{"compound": "Sc2YN3", "space_group": "P-3m1", "system": "+2% strain applied along the [0001] axis", "method": "GGA-PBE", "⟨ε_⊥⟩ [%]": -0.352}
{"compound": "quartz (SiO2)", "space_group": "P3_121", "system": "pressurized to 20 GPa", "method": "GGA-PBEsol", "cell volume per atom [Å³ per atom]": 9.6, "measured": "SiO2 (P3121) at ambient pressure: volume 12.58 Å³/atom (diffraction)"}
{"compound": "ScInRb2F6", "space_group": "Fm-3m", "method": "GGA-PBEsol", "calculated direct band gap [eV]": 3.626}
{"compound": "3R-WS2", "method": "HSE06@PBE", "calculated band-gap energy [eV]": 1.35, "measured": "optical gap 2.07 eV (3R)"}
{"compound": "Si3C5", "space_group": "P-43m", "method": "GGA-PBEsol", "remark": "without LO-TO splitting", "top zone-centre optical mode [cm^-1]": 889}
{"compound": "WLi4O4", "space_group": "I4/m", "method": "CHGNet 0.3.0 (machine-learned potential)", "bulk modulus B [GPa]": 44}
{"compound": "Ni5PtFe4", "space_group": "P2/m", "method": "GGA-PBEsol", "cell volume per atom [Å³ per atom]": 11.3}
{"compound": "SnHfSr2O6", "space_group": "I4/m", "method": "GGA-PBEsol", "ε_s": 23.8}
{"compound": "SnTi2PbO6", "space_group": "P4/mmm", "method": "GGA-PBEsol", "cell volume per atom [Å³ per atom]": 11.9}
{"compound": "Mo2S2SeTe", "space_group": "P3m1", "method": "r2SCAN+D3(BJ)", "length of lattice vector a [Å]": 3.289, "lattice constant c [Å]": 12.96, "density [g/cm³]": 6.327, "average nearest-neighbor distance [Å]": 2.482}
{"compound": "frohbergite (FeTe2)", "method": "PET-OMAD-S (machine-learned potential)", "bulk modulus B [GPa]": 103}
{"compound": "TiSnBa2O6", "space_group": "Fm-3m", "system": "pressurized to 3 GPa", "method": "GGA-PBEsol", "remark": "doubtful", "calculated band-gap energy [eV]": 3.03}
{"compound": "TiSnPb2O6", "space_group": "P4mm", "method": "GGA-PBEsol", "hole conductivity effective mass (directional harmonic mean) [m_0]": 0.593, "modulus of rigidity (Hill average) [GPa]": 54.45, "isotropic Young's modulus in the Voigt–Reuss–Hill (VRH) scheme [GPa]": 142.2, "elastic constant C11 [GPa]": 264.3, "elastic constant C12 [GPa]": 83.23}
{"compound": "Ga3As2Sb", "space_group": "I-4m2", "system": "on the lattice of Al3As2Sb", "method": "DFT-LDA", "modulus of rigidity (Hill average) [GPa]": 39.76, "isotropic Young's modulus in the Voigt–Reuss–Hill (VRH) scheme [GPa]": 98.53, "elastic constant C11 [GPa]": 122.5, "elastic constant C12 [GPa]": 22.90, "elastic constant C13 [GPa]": 43.86, "elastic constant C33 [GPa]": 99.95}
{"compound": "Ni3Au", "space_group": "Pm-3m", "method": "PET-OMat-S (machine-learned potential)", "cell volume per atom [Å³ per atom]": 12.6}
{"compound": "Ba2LiInO4", "space_group": "P4/mmm", "method": "HSE06@PBE", "calculated band-gap energy [eV]": 2.57}